First-principles data

double perovskite Sr2VMoO6 / SevenNet-l3i5 (machine-learned potential) (remark: not the ground state) / volume: 12.8 Å³/atom
Sr2ZrTiO6 (space group No. 25) / DFT-PBEsol / volume: 13.1 Å³/atom
TaNbN2 (space group No. 187), +1.5% uniaxial strain along [11-20] / PET-OMat-S (machine-learned potential) / volume: 11.1 Å³/atom
YNbSe2Te2 (space group No. 187), at 2 GPa / rev-vdW-DF2 / volume: 25.9 Å³/atom
ZrMo2ReS8 (space group No. 156) / GFN1-xTB (tight binding) (remark: doubtful: it relaxed to a cell whose proportions differ from the given one's by over 8%) / volume: 18.4 Å³/atom
Ge2In2STe4 (space group No. 8) / DFT (r2SCAN) / volume: 29.9 Å³/atom
hafnium titanate (space group No. 113) / DFT-PBEsol / volume: 11.4 Å³/atom
HfZrCl8 (space group No. 3), -1% biaxial strain in the (100) plane / MACE-MPA-0+D3(BJ) (machine-learned potential) / volume: 27.7 Å³/atom
Pt2CoPdSi8 (space group No. 166) / MACE-MPA-0 (machine-learned potential) / volume: 15.5 Å³/atom
Eu3AlP3 (space group No. 64) / PBE+U / volume: 26.1 Å³/atom
YScN2 (space group P4/mmm), +2% uniaxial strain along [110] / DFT (r2SCAN) / volume: 13.3 Å³/atom
BaMnSb2 (space group I4/mmm), at 0.5 GPa / DFT-PBE / volume: 30.1 Å³/atom; vs observed: BaMnSb2 (I4/mmm) at ambient pressure: volume 31.22 Å³/atom (diffraction)